monoclinic Hf4Ni4BiSb3 (P2_1/m) | r2SCAN+rVV10 | formation energy per atom: -0.43 eV per atom
LiNaBi2S4 (P2/m), on the lattice of LiNaBi2Se4 | DFT (PBEsol) | B0: 25 GPa
tetragonal Fe7Pt (I4/mmm) | RPA@PBEsol (remark: doubtful: it includes the strain energy of another functional's geometry) | formation energy per atom: -0.12 eV per atom
cubic Hf3NbN (Pm-3m) | r2SCAN+rVV10 | V/N: 17.4 Å³/atom
hexagonal cobalt cyanamide (P6_3/mmc) | DFT-LDA | N(E) within ~0.2 eV of EF: 0.347 states/eV per atom | G_Hill: 77.28 GPa | modulus of elasticity (Hill average): 206.3 GPa | elastic stiffness coefficient c11: 250.7 GPa | elastic stiffness coefficient c12: 110.3 GPa | elastic stiffness coefficient c13: 192.0 GPa
orthorhombic La4MnPdN4 (Cmmm) | r2SCAN meta-GGA | V/N: 18.0 Å³/atom
orthorhombic CoPd (Pmma), +1.5% biaxial strain in the (001) plane | DFT (PBEsol) | N(E) within ~0.2 eV of EF: 1.156 states/eV per atom | mean magnitude of the group velocity on the Fermi surface: 2.585 10⁵ m/s | degree of spin polarisation around EF: -76.86 % | largest on-site spin moment: 1.914 μ_B | magneto-crystalline anisotropy energy per atom (positive values indicate an easy axis): 0.012 meV per atom | MCA energy density (+ easy axis, − easy plane): 0.153 MJ/m³; vs observed: unstrained CoPd (alloy, Fm-3m): ordered moment 2 μB (for Co, neutron diffuse scattering)
HfSc3Ru6Ni2 (R3m) | PET-OMat-S (machine-learned potential) | B0: 186 GPa